{"formula": "ordered In0.4Ga0.6As0.8Sb0.2", "sg": "Cm", "xc": "GFN1-xTB (tight binding)", "average volume per atom [Å³/atom]": 25.5}
{"formula": "ordered LiIn0.5Ga0.5Te2", "sg": "I-4", "xc": "PBEsol", "average volume per atom [Å³/atom]": 30.8}
{"formula": "ordered Mg0.5Cd0.5S", "sg": "P3m1", "case": "uniaxial [1-100] strain of -3%", "xc": "PBEsol", "average volume per atom [Å³/atom]": 23.5}
{"formula": "Rh-Cu-Sn compound Rh2CuSn", "sg": "P4/mmm", "measured": "Rh2CuSn (Fm-3m): volume 14.51 Å³/atom (diffraction)", "xc": "HISS+SOC", "average volume per atom [Å³/atom]": 14.4}
{"formula": "YAgS2", "sg": "P-421m", "xc": "HSE06", "average volume per atom [Å³/atom]": 21.9}
{"formula": "Li-Sc-Au-Tl compound LiScAuTl", "sg": "F-43m", "xc": "PET-OMat-S (machine-learned potential)", "average volume per atom [Å³/atom]": 18.9}
{"formula": "Sc-Pt-Zn compound ScPt2Zn", "sg": "I4/mmm", "case": "uniaxial [100] strain of -2.25%", "xc": "r2SCAN", "average volume per atom [Å³/atom]": 15.6}
{"formula": "Ti3WCN", "sg": "Imm2", "xc": "r2SCAN", "average volume per atom [Å³/atom]": 12.8}
{"formula": "scandium orthoniobate", "sg": "Pnc2", "xc": "PBEsol", "average volume per atom [Å³/atom]": 11.5}
{"formula": "copper(II) aluminate spinel", "measured": "volume 9.40 Å³/atom (diffraction)", "xc": "r2SCAN+D3(BJ)-ATM", "remark": "doubtful: the cell's symmetry or starting geometry may have kept it from a lower structure", "average volume per atom [Å³/atom]": 9.3}
{"formula": "wurtzite-derived Zn3MoN4", "measured": "volume 12.33 Å³/atom (295 K, diffraction)", "xc": "PET-OMat-S (machine-learned potential)", "average volume per atom [Å³/atom]": 12.5}
{"formula": "double perovskite strontium aluminum tantalate", "xc": "LDA", "average volume per atom [Å³/atom]": 11.4}